{"compound": "triclinic C18H22Cl4N6O4Pt", "space_group": "P-1", "method": "r2SCAN+rVV10 shifted to the HSE06 gap", "refractive index at long wavelengths": 1.83, "electronic permittivity": 3.36, "refractive index at 589 nm": 1.89, "birefringence at long wavelengths": 0.306, "birefringence at 589 nm": 0.351, "Abbe number": 19}
{"compound": "trigonal Na2LaIrH8", "space_group": "P-3m1", "method": "r2SCAN shifted to the HSE06 gap", "refractive index at long wavelengths": 2.17, "electronic permittivity": 4.70, "refractive index at 589 nm": 2.31, "birefringence at long wavelengths": 0.099, "birefringence at 589 nm": 0.060, "Abbe number": 8.8}
{"compound": "tetragonal N", "space_group": "P4_2/mnm", "method": "r2SCAN+rVV10 shifted to the HSE06 gap", "refractive index at long wavelengths": 1.36, "electronic permittivity": 1.84, "refractive index at 589 nm": 1.36, "birefringence at long wavelengths": 0.131, "birefringence at 589 nm": 0.135, "Abbe number": 79, "measured": "N2 (Pa-3): electronic permittivity = 1.51 (11 K, THz pulsed spectroscopy and FTIR); N2 (solid): refractive index = 1.22 (4 K)"}
{"compound": "rhombohedral Li2WO4", "space_group": "R-3", "method": "r2SCAN shifted to the HSE06 gap", "refractive index at long wavelengths": 1.76, "electronic permittivity": 3.08, "refractive index at 589 nm": 1.78, "birefringence at long wavelengths": 0.004, "birefringence at 589 nm": 0.004, "Abbe number": 41, "measured": "refractive index = 1.658 (powder, at 589 nm, in the basal plane, grain immersion)"}
{"compound": "orthorhombic Cs2NaTlBi2", "space_group": "Ibam", "method": "r2SCAN+rVV10 shifted to the HSE06 gap", "refractive index at long wavelengths": 3.45, "electronic permittivity": 11.9, "refractive index at 589 nm": 2.86, "birefringence at long wavelengths": 0.473, "birefringence at 589 nm": 0.576, "onset of direct absorption at 1 per μm [eV]": 0.78}
{"compound": "monoclinic CaWF5", "space_group": "P2_1/c", "method": "r2SCAN+U shifted to the HSE06 gap", "refractive index at long wavelengths": 1.53, "electronic permittivity": 2.34, "refractive index at 589 nm": 1.54, "birefringence at long wavelengths": 0.005, "birefringence at 589 nm": 0.004, "Abbe number": 57}
{"compound": "orthorhombic C4H8Br4O2Sn", "space_group": "Pbcn", "method": "r2SCAN+rVV10 shifted to the HSE06 gap", "refractive index at long wavelengths": 1.82, "electronic permittivity": 3.31, "refractive index at 589 nm": 1.87, "birefringence at long wavelengths": 0.074, "birefringence at 589 nm": 0.085, "Abbe number": 20}
{"compound": "trigonal KLiMnBr6", "space_group": "P312", "method": "r2SCAN+U+rVV10 shifted to the HSE06 gap", "refractive index at long wavelengths": 2.27, "electronic permittivity": 5.13, "refractive index at 589 nm": 2.31, "birefringence at long wavelengths": 0.196, "birefringence at 589 nm": 0.143, "onset of direct absorption at 1 per μm [eV]": 1.43}
{"compound": "TlCdMoF6", "space_group": "P-31c", "method": "r2SCAN+U shifted to the HSE06 gap", "refractive index at long wavelengths": 1.62, "electronic permittivity": 2.63, "refractive index at 589 nm": 1.65, "birefringence at long wavelengths": 0.021, "birefringence at 589 nm": 0.022, "Abbe number": 31}
{"compound": "rhombohedral DyCd2SbO6", "space_group": "R3", "method": "r2SCAN shifted to the HSE06 gap", "refractive index at long wavelengths": 1.97, "electronic permittivity": 3.89, "refractive index at 589 nm": 2.01, "birefringence at long wavelengths": 0.041, "birefringence at 589 nm": 0.044, "Abbe number": 32}
{"compound": "trigonal RbCaPuBr6", "space_group": "P-31c", "method": "r2SCAN+rVV10 shifted to the HSE06 gap", "refractive index at long wavelengths": 1.66, "electronic permittivity": 2.75, "refractive index at 589 nm": 1.68, "birefringence at long wavelengths": 0.017, "birefringence at 589 nm": 0.019, "Abbe number": 44}
{"compound": "monoclinic Na3La2YSe6", "space_group": "C2/m", "method": "r2SCAN+rVV10 shifted to the HSE06 gap", "refractive index at long wavelengths": 2.36, "electronic permittivity": 5.55, "refractive index at 589 nm": 2.52, "birefringence at long wavelengths": 0.127, "birefringence at 589 nm": 0.166, "Abbe number": 10}
{"compound": "Li2MgTiO4", "space_group": "I-4m2", "method": "r2SCAN shifted to the HSE06 gap", "refractive index at long wavelengths": 2.02, "electronic permittivity": 4.09, "refractive index at 589 nm": 2.08, "birefringence at long wavelengths": 0.107, "birefringence at 589 nm": 0.112, "Abbe number": 24}
{"compound": "triclinic MnSb2F12", "space_group": "P-1", "method": "r2SCAN+U+rVV10 shifted to the HSE06 gap", "refractive index at long wavelengths": 1.49, "electronic permittivity": 2.23, "refractive index at 589 nm": 1.50, "birefringence at long wavelengths": 0.006, "birefringence at 589 nm": 0.007, "Abbe number": 62}
{"compound": "tetragonal Ba2CuScO4", "space_group": "P4/mmm", "method": "r2SCAN shifted to the HSE06 gap", "refractive index at long wavelengths": 2.03, "electronic permittivity": 4.13, "refractive index at 589 nm": 2.10, "birefringence at long wavelengths": 0.010, "birefringence at 589 nm": 0.016, "Abbe number": 21}
{"compound": "monoclinic Ca6AsN2I3", "space_group": "C2/m", "method": "r2SCAN+rVV10 shifted to the HSE06 gap", "refractive index at long wavelengths": 2.32, "electronic permittivity": 5.38, "refractive index at 589 nm": 2.48, "birefringence at long wavelengths": 0.036, "birefringence at 589 nm": 0.030, "Abbe number": 9.6}
{"compound": "monoclinic SrAl2TeO6", "space_group": "C2/c", "method": "r2SCAN shifted to the HSE06 gap", "refractive index at long wavelengths": 1.80, "electronic permittivity": 3.24, "refractive index at 589 nm": 1.83, "birefringence at long wavelengths": 0.094, "birefringence at 589 nm": 0.101, "Abbe number": 36}
{"compound": "monoclinic DyIBr2", "space_group": "C2/m", "method": "r2SCAN+rVV10 shifted to the HSE06 gap", "refractive index at long wavelengths": 1.95, "electronic permittivity": 3.79, "refractive index at 589 nm": 2.01, "birefringence at long wavelengths": 0.066, "birefringence at 589 nm": 0.080, "Abbe number": 22}
{"compound": "tetragonal Ru(CO)6(BF4)2", "space_group": "I4/m", "method": "r2SCAN+rVV10 shifted to the HSE06 gap", "refractive index at long wavelengths": 1.60, "electronic permittivity": 2.57, "refractive index at 589 nm": 1.62, "birefringence at long wavelengths": 0.001, "birefringence at 589 nm": 0.001, "Abbe number": 47}
{"compound": "monoclinic SbOF", "space_group": "P2_1/c", "method": "r2SCAN+rVV10 shifted to the HSE06 gap", "refractive index at long wavelengths": 2.05, "electronic permittivity": 4.19, "refractive index at 589 nm": 2.12, "birefringence at long wavelengths": 0.171, "birefringence at 589 nm": 0.195, "Abbe number": 21}
{"compound": "Li3FeN2", "space_group": "Ibam", "method": "r2SCAN shifted to the HSE06 gap", "refractive index at long wavelengths": 2.36, "electronic permittivity": 5.56, "refractive index at 589 nm": 2.50, "birefringence at long wavelengths": 0.377, "birefringence at 589 nm": 0.451, "Abbe number": 12}
{"compound": "triclinic Ba4Sr2Y3Sb3O18", "space_group": "P1", "method": "r2SCAN shifted to the HSE06 gap", "refractive index at long wavelengths": 1.91, "electronic permittivity": 3.65, "refractive index at 589 nm": 1.94, "birefringence at long wavelengths": 0.010, "birefringence at 589 nm": 0.010, "Abbe number": 47}
{"compound": "trigonal LaSc(PO4)2", "space_group": "P-3m1", "method": "r2SCAN shifted to the HSE06 gap", "refractive index at long wavelengths": 1.72, "electronic permittivity": 2.97, "refractive index at 589 nm": 1.74, "birefringence at long wavelengths": 0.037, "birefringence at 589 nm": 0.037, "Abbe number": 53}
{"compound": "tetragonal BaMnPF", "space_group": "P4/nmm", "method": "r2SCAN shifted to the HSE06 gap", "refractive index at long wavelengths": 2.56, "electronic permittivity": 6.54, "refractive index at 589 nm": 2.98, "birefringence at long wavelengths": 0.341, "birefringence at 589 nm": 0.657, "onset of direct absorption at 1 per μm [eV]": 1.92}
{"compound": "cubic MgHfF6", "space_group": "Fm-3m", "method": "r2SCAN shifted to the HSE06 gap", "refractive index at long wavelengths": 1.40, "electronic permittivity": 1.95, "refractive index at 589 nm": 1.40, "Abbe number": 92, "onset of direct absorption at 1 per μm [eV]": 9.90, "calculated onset above band gap [eV]": 0.16}
{"compound": "trigonal CsKNpCl6", "space_group": "P-31c", "method": "r2SCAN+rVV10 shifted to the HSE06 gap", "refractive index at long wavelengths": 1.66, "electronic permittivity": 2.75, "refractive index at 589 nm": 1.68, "birefringence at long wavelengths": 0.015, "birefringence at 589 nm": 0.016, "Abbe number": 35}
{"compound": "orthorhombic Li2NiCl4", "space_group": "Cmmm", "method": "r2SCAN+U shifted to the HSE06 gap", "refractive index at long wavelengths": 1.77, "electronic permittivity": 3.15, "refractive index at 589 nm": 1.80, "birefringence at long wavelengths": 0.030, "birefringence at 589 nm": 0.034, "Abbe number": 39}
{"compound": "Nd2(C2O4)3·6H2O", "space_group": "P-1", "method": "r2SCAN+rVV10 shifted to the HSE06 gap", "refractive index at long wavelengths": 1.61, "electronic permittivity": 2.59, "refractive index at 589 nm": 1.63, "birefringence at long wavelengths": 0.048, "birefringence at 589 nm": 0.049, "Abbe number": 53}
{"compound": "monoclinic Ba(SCN)Cl", "space_group": "P2_1/m", "method": "r2SCAN shifted to the HSE06 gap", "refractive index at long wavelengths": 1.85, "electronic permittivity": 3.43, "refractive index at 589 nm": 1.90, "birefringence at long wavelengths": 0.399, "birefringence at 589 nm": 0.445, "Abbe number": 29}
{"compound": "tetragonal Ag2Bi2O2SeS", "space_group": "P4mm", "method": "r2SCAN shifted to the HSE06 gap", "refractive index at long wavelengths": 3.08, "electronic permittivity": 9.46, "refractive index at 589 nm": 3.56, "birefringence at long wavelengths": 0.112, "birefringence at 589 nm": 0.163, "onset of direct absorption at 1 per μm [eV]": 1.56}
{"compound": "orthorhombic YBiGeO5", "space_group": "Pbca", "method": "r2SCAN shifted to the HSE06 gap + SOC", "refractive index at long wavelengths": 2.02, "electronic permittivity": 4.09, "refractive index at 589 nm": 2.07, "birefringence at long wavelengths": 0.018, "birefringence at 589 nm": 0.021, "Abbe number": 28}
{"compound": "trigonal Bi2O2S", "space_group": "P-3m1", "method": "r2SCAN shifted to the HSE06 gap + SOC", "refractive index at long wavelengths": 3.18, "electronic permittivity": 10.1, "refractive index at 589 nm": 3.80, "birefringence at long wavelengths": 0.048, "birefringence at 589 nm": 0.014, "onset of direct absorption at 1 per μm [eV]": 2.12}